Q: What does HSE06, corrected for spin-orbit coupling give for CsTe3TmZn (space group Cmcm) (remark: 4f levels left out)?
A: The computed direct band gap is 1.91 eV.

Q: What does r²SCAN+D3 give for wolframite InO4Ta (space group P2/c)?
A: The isotropic shear modulus is 76.9 GPa, the Young's modulus (isotropic average) is 204 GPa, the isotropic Poisson's ratio is 0.324, the C11 is 277 GPa, the C12 is 161 GPa and the C13 is 159 GPa.

Task: estimate the vdW-DF2 result for Mn5Si3-type Si3Zr5 (space group P6_3/mcm).
Answer: cell length a 8.116 angstrom and cell length c 5.696 angstrom
In the lab, it shows a = 7.88 Å (Mn5Si3 type, carbon-stabilised).

Task: estimate the LDA result for clausthalite (PbSe).
Answer: volume 27.5 Å³ per atom
Experimentally, it has a volume of 28.71 Å³/atom (diffraction).